Simulation summary

Li₂PdSb (Fm3̄m) / r2SCAN+rVV10 / V/N 15.3 Å³ per atom
PaAg₂ (P6/mmm), no spin / r2SCAN+rVV10 / V/N 20.4 Å³ per atom
Ti₄GaC₃ MAX phase / r2SCAN meta-GGA / V/N 11.9 Å³ per atom
MgCd₂Se₂S (Cmc2₁) / r2SCAN meta-GGA / V/N 26.7 Å³ per atom
Ho₃Ag₄Sn₄ (Immm) / r2SCAN meta-GGA / V/N 22.9 Å³ per atom
PbMg₄₀Zn₇N₃₂ (Cm), no spin / r2SCANh / V/N 12.4 Å³ per atom
MnFeCo₆ (Amm2) / r2SCAN+rVV10 / V/N 11.2 Å³ per atom
InSbSe (C2/m) / r2SCAN+rVV10 / V/N 31.1 Å³ per atom
Ca₃CoRhO₆ (C2/c) / r2SCAN+U / V/N 11.9 Å³ per atom
La₃AlSe₆ (Cmc2₁) / HSE06 hybrid DFT / V/N 29.5 Å³ per atom
Co₂AlO₄ (Imma) / r2SCAN meta-GGA / V/N 9.4 Å³ per atom
Ta₃Nb₂Ge₄ (P2₁/c) / r2SCAN meta-GGA / V/N 16.9 Å³ per atom
LaNiGa (P21/c) / r2SCAN meta-GGA / V/N 20.8 Å³ per atom [expt.: volume 20.64 Å³/atom (diffraction)]
Sr₂CaWO₆ (P2₁/c) / r2SCAN+U / V/N 13.9 Å³ per atom [expt.: volume 13.84 Å³/atom (293 K, diffraction)]
La₄Ga₂O (I4/mmm) / r2SCAN meta-GGA / V/N 27.8 Å³ per atom
Mn2Pd4InSb (R-3m) / r2SCAN meta-GGA / V/N 16.4 Å³ per atom
BaAg₂Ge₂ (I4/mmm) / DFT-LDA / V/N 21.4 Å³ per atom [expt.: volume 22.42 Å³/atom (diffraction)]
Fe₃Ir₂ (C2/m) / r2SCAN meta-GGA / V/N 13.0 Å³ per atom
RuSeS (P2₁3) / HSE06+D3 / V/N 15.5 Å³ per atom
Cs3(SH)S (P21/c) / r2SCAN+rVV10 / V/N 35.6 Å³ per atom
Zr5Ge2Te2 (Cmce) / r2SCAN+rVV10 / V/N 21.2 Å³ per atom
Bi4SnTe7 (P-3m1) / HSE06+D3 / V/N 32.0 Å³ per atom
CaSnGeO₅ (P1̄) / HSE06 hybrid DFT / V/N 12.9 Å³ per atom
alpha-GaN / r2SCAN+rVV10 / V/N 11.3 Å³ per atom [expt.: volume 11.52 Å³/atom (diffraction)]
Ti6SnBi (Amm2) / r2SCAN meta-GGA / V/N 18.6 Å³ per atom
SrTh₃N₄ (P6₃/mmc), no spin / r2SCAN meta-GGA / V/N 17.8 Å³ per atom
CoNi₈ (I4/mmm) / r2SCAN+rVV10 / V/N 10.4 Å³ per atom
LiTa₃O₈ (P2) / r2SCAN meta-GGA / V/N 11.4 Å³ per atom [expt.: LiTa3O8 (C2/c): volume 11.41 Å³/atom (diffraction)]
Zr₈CO₃ (C2/m) / r2SCAN meta-GGA / V/N 16.4 Å³ per atom
L21 Rh₂CuSn / r2SCAN+rVV10 / V/N 14.4 Å³ per atom [expt.: volume 14.51 Å³/atom (diffraction)]
HfO2 (Pca21) / r2SCAN+rVV10 / V/N 11.0 Å³ per atom [expt.: HfO2 (P21/c): volume 11.53 Å³/atom (diffraction)]
Tb2PtZn (P21/m) / r2SCAN meta-GGA / V/N 22.6 Å³ per atom